Compound	Space group	System	measured	Functional	Remark	Magnetic moment [Bohr magnetons per atom]
tetragonal O	P4₂/mnm	-	-	HSE06+D3	-	1.00
trigonal Mn₃HgSe₂Te₂	P3m1	-	-	r2SCAN	not the ground state	1.88
trigonal TiMnTe₄	P3̄m1	-	-	r2SCAN+rVV10	-	0.52
tetragonal Sr₂MnO₂Cl₂	I4/mmm	under uniaxial strain of -1.6% in the [001] direction	-	HSE06	-	0.71
orthorhombic LaCo₂SbAs	Fmm2	-	-	r2SCAN	-	0.38
rhombohedral NaRuF₆	R3̄	+0.5% (0001) biaxial strain	-	MS1	-	0.38
tetragonal Nb₅Fe	P4/mmm	+1.6% (001) biaxial strain	-	r2SCAN+rVV10	-	0.13
MnPt3	Pm-3m	on the lattice of MnFe3	unstrained MnPt3 (Cu3Au type, Pm-3m): saturation moment per atom = 1.03 μB (77 K)	r2SCAN	-	1.09
trigonal Ir₂Ni	P3̄m1	under uniaxial strain of -2% in the [112̄0] direction	-	HSE06	-	0.36
hexagonal VAuGa	P6̄2m	constrained to the VIrGa lattice	-	optB86b-vdW+SOC	-	0.40
cubic Cr₃Si	Fm3̄m	-	-	r2SCAN+SOC	doubtful	0.50
rhombohedral In₂Ga₂TiN₅	R3m	-	-	PBEsol	-	0.06
TiIrCo4	F-43m	-	-	LDA	-	0.90
hexagonal VTe₂	P6̄m2	+1% (0001) biaxial strain	-	optB88-vdW+U	-	0.51
orthorhombic TiFe₂Co₂Au	Imm2	-	-	MVS	doubtful	1.22
rhombohedral Ge₂MnSe₄	R3̄m	-	-	HSE06	-	0.54
cubic MnAu₂Ga	Fm3̄m	-	-	WC	-	0.99
monoclinic MgFe₂O₃	C2/m	-	-	r2SCAN+rVV10	not the ground state	0.00
cubic Fe₃Si	Fm3̄m	-	saturation moment per atom = 1.2 μB (DO3, extrapolated to 0 K)	r2SCAN+rVV10	-	1.64
cubic CrAg₃Te₄	P4̄3m	-	-	TASK	-	0.13
ZrCrAu8	P4/m	on the lattice of ZrTiAu8	-	PBEsol	-	0.34
monoclinic Co₂CuAl₂	Cm	-	-	optB86b-vdW	-	0.28
triclinic AgMnInTe₃	P1	-	-	WC	-	0.00
L10 NiFe	P4/mmm	under uniaxial strain of +3% in the [100] direction	unstrained NiFe (alloy, Fm-3m): saturation moment per atom = 1.64 μB (magnetic induction)	optPBE-vdW	-	1.63